Computed values

crystal	space group	case	theory	remark	result	observed
SSe$_5$W$_3$	-	atomically thin sheet	DFT-r2SCAN	doubtful	ionization energy 5.30 eV	-
Cd$_2$Pt	Fm-3m	-	DFT-PBE	-	elastic constant C44 15.45 GPa; Poisson's ratio (Hill average) 0.412; longitudinal speed of sound in a polycrystal 3.117 km/s; transverse speed of sound in a polycrystal 1.204 km/s; elastic Debye temperature 144.5 K	-
PtNiGe2	Pmc21	+1.2% biaxial strain in the (001) plane	DFT-PBE	-	density of states within about 0.2 eV of the Fermi level 0.336 states/eV per atom; energy relative to the unstrained cell 2.138 meV/atom; mean in-plane stress, positive in tension 1.934 GPa	-
LuO$_6$TeTi	P312	-	revPBE	doubtful: it includes the strain energy of another functional's geometry	formation energy -2.15 eV/atom	-
PtRu	R-3m	(0001) in-plane biaxial strain of +1%	DFT-PBEsol	without LO-TO splitting	highest zone-center phonon frequency 217 cm-1	-
NbO$_8$Ti$_3$	Pmm2	(010) in-plane biaxial strain of +1.2%	DFT-r2SCAN	-	longest distance from Ti to its first shell of neighbours 2.039 Å; strain normal to the (010) plane -1.301 %	-
InO$_7$ScSi$_2$	C2	-	DFT-PBEsol	-	lattice constant a 6.563 Å; lattice constant b 8.560 Å; lattice constant c 4.709 Å; density 4.220 g/cm³; mean distance to the nearest neighbour 1.718 Å; β of the conventional cell 102.7 °	-
GaInN$_2$	P-4m2	+1.5% strain applied along the [001] axis	DFT (LDA)	-	lowest optical phonon at the zone centre (negative if imaginary) 145.6 cm⁻¹	-
C$_2$CoNi	P4/mmm	-	DFT (LDA)	-	density of states within about 0.2 eV of the Fermi level 0.748 states/eV per atom; mean Fermi velocity 3.806 10⁵ m/s; spin polarisation near the Fermi level -25.20 %; largest spin moment on one atom 0.673 μB	-
WMo5	C2/m	+2% biaxial strain in the (100) plane	EAM (force field)	-	volume 16.1 Å³/atom	-
Li2TaNbO6	P4/mmm	-	DFT-PBE	-	formation energy -2.52 eV/atom	-
C$_5$GeSi$_6$	Cm	-	revTPSS	-	density of states within about 0.4 eV of the Fermi level 0.088 states/eV per atom	-
wurtzite GaN	P63mc	+2% biaxial strain in the (0001) plane	DFT-PBE	-	mean electron effective mass 0.14 m_e	unstrained GaN (P63mc): electron mass = 0.22 m_e (300 K, experimental literature value)
AlCu$_3$In$_2$O$_6$	C2/m	-	DFT-PBE	-	volume 13.0 Å³/atom	-
In$_2$SeTe	-	atomically thin sheet, uniaxial ΔL/L$_0$ = +2% along the in-plane direction orthogonal to a shortest lattice vector	PW91	doubtful	electron affinity 4.27 eV	-
AlO$_7$ScSi$_2$	C2	(100) in-plane biaxial strain of +1.5%, no out-of-plane cell relaxation	DFT-HSE06	-	calculated smallest direct gap 6.419 eV	-